First-principles data

Compound  Space group  Case  lab value  Method  Remark  Result
barium iron oxide (Ba<sub>6</sub>Fe<sub>2</sub>O<sub>9</sub>)  Cmmm  -  -  r2SCAN+U  -  density 5.98 g/cm³; energy above competing phases 8 meV/atom
PdHfSe2  P-3m1  -  -  r2SCAN+rVV10  -  energy of formation -0.99 eV per atom
Pb2ZnWO6  R-3  -  -  r²SCAN  -  electronic permittivity by r2SCAN 6.23
copper fluoride (CuF<sub>2</sub>)  Pmmn  -  CuF2 (P21/c): formation enthalpy -531 kJ/mol (298 K)  r2SCAN+rVV10  -  energy of formation -1.78 eV per atom
CaCrO3  Pnma  -  -  r2SCAN+U  -  density 4.44 g/cm³
PtTeCl  P2<sub>1</sub>/c  spin polarization neglected  -  r2SCAN+D4  -  computed least direct gap 1.15 eV
Cu<sub>3</sub>TaSe<sub>2</sub>S<sub>2</sub>  Cmm2  -  -  HSE  -  computed least direct gap 3.14 eV
titanium aluminum carbide (Ti<sub>3</sub>AlC)  Pm-3m  -  -  r²SCAN  -  density 4.19 g/cm³; energy above competing phases -10 meV/atom; cohesive energy 5.72 eV/atom; states at Fermi level 0.53 per eV per atom
intermetallic Fe<sub>8</sub>Rh<sub>3</sub>Al  Imm2  -  -  r²SCAN  -  largest atomic moment 3.17 μB; magnetisation 1.91 T; size of the spin polarisation at Fermi level 31 %; lead of parallel spins over the best other order 100 meV per magnetic atom
cesium iron chromium oxide (CsFeCr<sub>2</sub>O<sub>8</sub>)  P-3  -  -  r2SCAN+U  -  density 3.49 g/cm³; energy above competing phases -30 meV/atom
PbSn<sub>2</sub>S<sub>2</sub>I<sub>2</sub>  C2/m  -  -  HSEsol  -  volume 34.0 Å³ per atom
intermetallic Mn<sub>4</sub>SnBi<sub>3</sub>  Pmm2  -  -  r²SCAN  -  largest atomic moment 4.01 μB; magnetisation 0.93 T; size of the spin polarisation at Fermi level 27 %; lead of parallel spins over the best other order 95 meV per magnetic atom
intermetallic GdPt<sub>2</sub>  Pnma  -  GdPt2 (Fd-3m): net moment 2.33 μB/atom (roughly, by magnetic measurements)  r²SCAN  the magnetic order is undecided  largest atomic moment 7.03 μB; magnetisation 1.40 T; size of the spin polarisation at Fermi level 6 %; lead of parallel spins over the best other order 3 meV per magnetic atom
K<sub>2</sub>VBr<sub>4</sub>F<sub>2</sub>  I4/mmm  -  -  a test of r2SCAN+U+rVV10's magnetic order (no splitting calculated)  -  mean altermagnetic splitting in HSE06 0.000 eV
intermetallic Hf<sub>2</sub>NbV<sub>3</sub>Al<sub>3</sub>  R-3m  -  -  r²SCAN  -  volume 16.3 Å³ per atom
KBiTe2  I4/mcm  -  -  r2SCAN+rVV10  -  density 5.76 g/cm³; energy above competing phases 112 meV/atom; cohesive energy 2.74 eV/atom
hexagonal ZnIn<sub>2</sub>S<sub>4</sub>  P6<sub>3</sub>mc  -  volume 22.63 Å³/atom (diffraction)  GGA-PBE  -  volume 24.1 Å³ per atom
potassium barium arsenide (KBaAs)  P6<sub>3</sub>/mmc  -  -  r²SCAN  -  volume 33.5 Å³ per atom
thulium platinum germanide (Tm<sub>2</sub>PtGe<sub>6</sub>)  Amm2  -  -  r²SCAN  -  density 9.14 g/cm³; energy above competing phases 95 meV/atom; states at Fermi level 0.23 per eV per atom
Na3Cu2As2  Pm  -  -  r²SCAN  the magnetic order is undecided  largest atomic moment 0.05 μB; magnetisation 0.02 T; size of the spin polarisation at Fermi level 33 %; lead of parallel spins over the best other order 1 meV per magnetic atom
sodium nickel sulfide (Na<sub>2</sub>Ni<sub>3</sub>S<sub>4</sub>)  Fmmm  -  -  HSE  -  computed band gap 1.70 eV
potassium magnesium beryllium fluoride (KMgBe<sub>3</sub>F<sub>9</sub>)  R3  -  -  HSE  -  computed band gap 9.39 eV
Li<sub>2</sub>SiO<sub>3</sub>  Cmc2<sub>1</sub>  -  -  r²SCAN  -  bulk modulus 82 GPa
intermetallic TiCoOsGa  F-43m  -  -  r²SCAN  -  density 11.53 g/cm³; energy above competing phases 31 meV/atom; cohesive energy 5.56 eV/atom; states at Fermi level 0.06 per eV per atom